Computed values

ordered PbZnS1.5Te0.5 in Amm2, #38 by AM05 → mean atomic volume 27.3 Å3/atom
C18H16Cl2N4Pd in P-1, #2, under an applied pressure of 2 GPa by PET-OMat-S+D3(BJ) (machine-learned potential) → mean atomic volume 9.3 Å3/atom; vs expt.: C18H16Cl2N4Pd (P-1) at ambient pressure: volume 10.83 Å³/atom (293 K, diffraction)
Ag5FCl4 in I4/mmm, #139 by GFN1-xTB (tight binding) → C11 74.84 GPa, C12 51.48 GPa, C13 39.17 GPa, C33 93.93 GPa, C44 -10.93 GPa
Ga4NPAs2 in P-4m2, #115 by PBEsol → mean atomic volume 18.8 Å3/atom
barium hafnium oxide (Ba2HfO4) in I4/mmm, #139 by LDA → calculated minimum direct band gap 3.543 eV
HfVSn3S10 in P3m1 by r2SCAN+D3(BJ) → lattice parameter along the a axis 3.596 Å, length of lattice vector c 29.07 Å, density 4.621 g cm⁻³, mean NN distance 2.523 Å
Ag2PF8 in C2/m by rev-vdW-DF2 → density 4.349 g cm⁻³, mean NN distance 1.838 Å, lattice parameter along the a axis 9.424 Å, b lattice parameter 7.375 Å, length of lattice vector c 4.380 Å, lattice angle β of the conventional cell 90.44 degrees
NiPtCuAl3 intermetallic in Pmm2, #25, under an applied pressure of 7.5 GPa by PBEsol → density of states within about 0.2 eV of the Fermi energy 0.414 states/eV per atom
SrCaFeGeO6 in P4/nmm, #129 by TM (remark: doubtful: it includes the strain energy of another functional's geometry) → total-energy difference E − E(ordered F-43m) -29.66 meV per atom
Na2ZrF6 in P-31m by DD-r2SCANH → calculated minimum direct band gap 13.30 eV
cobalt iridium germanide (Co3IrGe4) in C2/m, #12 by BEEF-vdW (remark: doubtful: it includes the strain energy of another functional's geometry) → enthalpy of formation -0.13 eV/atom
α-tin in Fd-3m, #227 by PBEsol → bulk modulus B0 43 GPa; vs expt.: bulk modulus 42.5 GPa (semiconducting form)
GeSb6S10 in R-3m, #166, +1.5% biaxial strain parallel to (0001) by r2SCAN+rVV10 → mean atomic volume 24.1 Å3/atom
FeAgCu2 intermetallic in I-4m2, #119 by LDA → bulk modulus B0 173 GPa
lead zirconium tin oxide (Pb2ZrSnO6) in P4/mmm, #123 by PBEsol → median energy of optical transitions 5.793 eV
Li2YSbS4 in I-4m2, #119 by HSE06 → calculated bandgap 0.31 eV
ordered Hf0.5Ti2.5C2 in P3m1, #156, under an applied pressure of 8 GPa by PET-OMat-S (machine-learned potential) → mean atomic volume 12.3 Å3/atom
ordered AgIn0.5Ga0.5O2 in P312, #149 by PBEsol → median energy of optical transitions 4.920 eV, total-energy difference E − E(ordered P-3m1) -26.19 meV per atom
ordered Hf1.5Ti0.5BiAs in P-6m2, #187 by PBEsol+DMFT → calculated bandgap 0.00 eV
Au2AgCu2Sn2 in C2/m by PBEsol → enthalpy of formation -0.02 eV/atom
ordered Mg1.5Hg0.5Ag in P4/mmm, #123 by r2SCAN → calculated bandgap 0.00 eV
Sc2AlSi2 in Immm by PBEsol → θD^el 587.1 K
Ba2Ag2ZnO2Se2 in I4/mmm, #139 by PBEsol (remark: without LO-TO splitting) → ω_max(Γ) 374 cm⁻¹
Mg2Al6N in Fm-3m by PET-MAD-S 1.6 (machine-learned potential) → mean atomic volume 15.9 Å3/atom